C4H6I2N2Zn (Cmcm): calculated and measured properties

### Volume
| source | value | notes |
|---|---|---|
| MACE-MPA-0+D3(BJ) (machine-learned potential) | 17.47 Å³/atom | calculated |
| DFT (LDA) | 15.54 Å³/atom | calculated |
| SevenNet-0+D3(BJ) (machine-learned potential) | 15.99 Å³/atom | calculated |
| r²SCAN+D3(BJ)-ATM | 17.01 Å³/atom | calculated |
| HSE06+D3 | 17.67 Å³/atom | calculated |
| vdW-DF3-opt2 | 16.59 Å³/atom | calculated |
| r²SCAN+D3(BJ) | 16.87 Å³/atom | calculated |
| rVV10 | 16.75 Å³/atom | calculated |
| r²SCAN+rVV10 | 16.64 Å³/atom | calculated |
| HSE06+D3(BJ) | 16.75 Å³/atom | calculated |
| measured | 17.37 Å³/atom | 220 K, diffraction |